DFT results

When dinickel trioxide (R-3c, rhombohedral) is calculated with SevenNet-0 (machine-learned potential), the average volume per atom is 9.5 Å³/atom. When indium sesquioxide (C2/c, monoclinic) is calculated with HSE06@PBE, the calculated minimum direct energy gap is 2.615 eV. Measurements on In2O3 (Ia-3) find an optical gap of 3.75 eV (undoped). We ran PBE+D4 on Bi_Te in In2CTe (R3m, rhombohedral) (1 in every 7 substituted) and found that its density of states N(E) averaged over approximately EF ± 0.4 eV is 0.131 states/eV per atom. We ran DFT-PBEsol on an ultrathin sheet of 2H graphite (carbon) (2 monolayers) (remark: doubtful) and found that its electron work function is 4.37 eV. When C (bilayer graphene on H-terminated SiC, P63/mmc) is measured, the work function is 4.92 eV (few layers, 2 layers, frequency-modulated Kelvin probe force microscopy). We ran SevenNet-0 (machine-learned potential) on ordered Hf0.5Zr0.5O2 (Pc, monoclinic) and found that its average volume per atom is 11.5 Å³/atom. We ran DFT-r2SCAN on the (11-20) surface of Ga5PAs4 (R3m) (8.1 Å film) (remark: doubtful: it includes the strain energy of another functional's geometry) and found that its surface formation energy is 0.72 J/m^2. We ran rVV10 on an ultrathin sheet of MoSSe (P3m1, trigonal) (layer count 1) (remark: doubtful) and found that its IP is 5.39 eV. When Nb4Ca2SrBaO12 (I4mm, tetragonal) is calculated with DFT-r2SCAN (remark: doubtful: it includes the strain energy of another functional's geometry), the E_form is -3.08 eV/atom. We ran r2SCAN+rVV10 on face-centered cubic gold and found that its average volume per atom is 17.2 Å³/atom. Experimentally, Au (Fm-3m) has a volume of 16.96 Å³/atom (diffraction). When CoMoTi (Ima2, orthorhombic) is calculated with EAM (force field), the lowest zone-centre optic mode frequency (negative when imaginary) is 133.4 cm-1. We ran DFT-PBE on RbKH2In2B2P4O18 (P1, triclinic) (remark: doubtful) and found that its directional harmonic mean hole mass ⟨1/mh*⟩⁻¹ is 5.091 m_e. We ran MACE-MPA-0 (machine-learned potential) on Heusler InMnNi2 and found that its average volume per atom is 14.0 Å³/atom. Experimentally, it has a volume of 13.96 Å³/atom (diffraction). We ran DFT-PBEsol on Ag2BaAs2 (I4/mmm, tetragonal) and found that its E_form is -0.50 eV/atom. We ran DFT-r2SCAN on the Zn4CaSrP4 (010) surface (C2/m, monoclinic) (d_slab = 6.0 Å) and found that its E_vac − E_CBM is 3.11 eV. We ran PBE+D3(BJ) on TaYCl8 (P2, monoclinic) and found that its lattice parameter a is 6.237 Å, its unit cell dimension b is 7.426 Å, its unit cell dimension c is 6.249 Å, its mass density is 3.291 g/cm^3, its nearest-neighbor distance averaged over all atoms is 2.388 Å and its ∠(a, c) of the conventional cell is 105.2 degrees. We ran PET-MAD-S 1.6+D3(BJ) (machine-learned potential) on a sheet of In2GaSe3 (P1) (2 layers) and found that its cleavage energy is 0.31 J/m^2. We ran PBE+D3(BJ) on an ultrathin sheet of BiSbI6 (R3, rhombohedral) (layer count 1) and found that its IP is 6.20 eV. When the tin(IV) sulfide (001) surface (Fd-3m, cubic) (d_slab = 10.4 Å) is calculated with DFT-PBE, the IP is 5.96 eV. In experiments on SnS2 (2H polytype, hexagonal layered, P-3m1), the ionisation energy is 6.44 eV (single crystal, (001) face, 300 K, XPS valence band and secondary electron cut-off). We ran HSE06@PBE on a sheet of skippenite (Bi2Se2Te) (R-3m) (2 layers) and found that its calculated bandgap energy is 1.16 eV. Experimentally, bulk Bi2Se2Te (alloy, R-3m) has a band gap of 0.25 eV (ARPES at 10-80 K). When the AlInO3 (11-20) surface (R3c, rhombohedral) (d_slab = 10.2 Å) is calculated with DFT (LDA), the E_vac − E_CBM is 4.96 eV. We ran DFT-PBEsol on the (100) surface of sellaite (magnesium fluoride) (d_slab = 11.6 Å) and found that its surface formation energy is 0.77 J/m^2. We ran DFT-r2SCAN on Ge_P in ordered Al0.25Ga0.75P (P-42m, tetragonal) (biaxial ε∥ = +2.4% on (001), doping level 1/16) and found that its calculated largest spacing between adjacent energy levels near the Fermi level is 1.311 eV and its calculated energy separation between the highest filled and lowest empty states is 0.000 eV. When S_Se in magnesium diselenite (Pbcn, orthorhombic) (1 in every 8 substituted) is calculated with MACE-MPA-0+D3(BJ) (machine-learned potential), the substitution energy E_sub is -1.01 eV. We ran DFT-PBEsol on Pb substituting for Ga (site 1 of 2) in defect chalcopyrite ZnGa2S4 (I-4) (1 in 10) and found that its net spin magnetic moment per cell is 1 μ_B and its highest spin moment of any atom is 0.116 μ_B.